Simulation summary

compound & symmetry & system & theory & remark & result & observed \\
\hline
PdAuCuZn & Pmmm, #47 & - & DFT (PBEsol) & - & D$_{calc}$ 12.84 g/cm^3; average distance from each atom to its closest neighbor 2.646 Å; lattice parameter along the a axis 3.617 Å; b 3.862 Å; c 4.001 Å; mean Pd-site bond distance (CN = 12) 2.708 Å & - \\
ZnPdNiIn & F-43m, #216 & - & r2SCAN meta-GGA & - & density of electronic states g(E) within roughly 0.2 eV on either side of the Fermi level 0.445 states/eV per atom; Fermi velocity averaged over the Fermi surface 7.858 10⁵ m/s; directionally averaged bare plasma frequency 7.303 eV; directionally averaged resistivity–mean free path product 7.781 10⁻¹⁶ Ω m² & - \\
orthorhombic nickel germanide & - & -1% uniaxial strain parallel to [001] & DFT (PBEsol) & - & mean atomic volume 13.1 Å3/atom & unstrained NiGe (Pnma): volume = 13.40 Å³/atom (diffraction) \\
Mg2Si & Fm-3m & -1% biaxial strain in the (111) plane & sX-LDA & - & computed energy gap 0.22 eV & unstrained Mg2Si (antifluorite, Fm-3m): band gap = 0.77 eV (0 K) \\
Cd$_{2}$SnSe$_{2}$Te & C2/m, #12 & - & r²SCAN+SOC & - & density of electronic states g(E) within roughly 0.4 eV on either side of the Fermi level 0.148 states/eV per atom & - \\
Ga$_{3}$P$_{2}$As & Pmm2, #25 & - & r2SCAN meta-GGA & - & mean atomic volume 21.0 Å3/atom & - \\
Mo1 Rh2 Ru4 Ta1 & P4/mmm & - & DFT (PBEsol) & without LO-TO splitting & highest phonon wavenumber at q = 0 (without LO–TO splitting) 230 cm-1 & - \\
SrIrRhO$_{6}$ & P312, #149 & - & PBEsol+SOC & doubtful & density of electronic states g(E) within roughly 0.2 eV on either side of the Fermi level 0.704 states/eV per atom; max. atomic spin moment m$_{s}$ 0.028 μ_B & - \\
Al2TaC3 & P-3m1 & - & PET-OMat-S (machine-learned potential) & - & C44 77.47 GPa; ν$_{VRH}$ 0.278; longitudinal acoustic velocity (polycrystalline average) 7.066 km s⁻¹; polycrystalline shear wave velocity 3.918 km s⁻¹; Debye temperature derived from elastic moduli 595.7 K & - \\
Pt$_{3}$Au$_{2}$ & P-3m1, #164 & (11-20) biaxial strain, ε$_{∥}$ = +3%, ε$_{⊥}$ = 0 & r2SCAN meta-GGA & without LO-TO splitting & highest phonon wavenumber at q = 0 (without LO–TO splitting) 126 cm-1 & - \\
Ca$_{2}$ZrO$_{4}$ & Pbam, #55 & - & DFT-LDA & - & average electron effective mass 0.90 mₑ & - \\
ordered Mg$_{0.5}$Hg$_{0.5}$Te & P3m1, #156 & - & SG4 & - & lowest ω$_{opt}$(Γ) (< 0 if imaginary) 23.88 cm-1 & - \\
NaAgF$_{2}$ & P2$_{1}$/m, #11 & -1% uniaxial strain parallel to [100] & r2SCAN meta-GGA & - & lowest ω$_{opt}$(Γ) (< 0 if imaginary) 61.15 cm-1; direction-averaged optical dielectric constant 2.875; isotropically averaged refractive index n(λ → ∞) 1.696 & - \\
Pd$_{3}$Au & I4/mmm, #139 & pressurized to 4 GPa & HISS & doubtful: it relaxed to a cell whose proportions differ from the given one's by over 8% & mean atomic volume 15.2 Å3/atom & - \\
stannite Ag$_{2}$CdGeSe$_{4}$ & I-42m, #121 & - & MS0 & - & formation energy -0.29 eV/atom & - \\
Ga$_{7}$PAs$_{5}$Sb & R3m, #160 & - & PET-OMat-S (machine-learned potential) & - & C44 32.90 GPa; ν$_{VRH}$ 0.240; theoretical Vickers hardness (H$_{v}$, empirical model) 5.491 GPa; longitudinal acoustic velocity (polycrystalline average) 4.626 km s⁻¹; polycrystalline shear wave velocity 2.705 km s⁻¹; Debye temperature derived from elastic moduli 308.6 K & - \\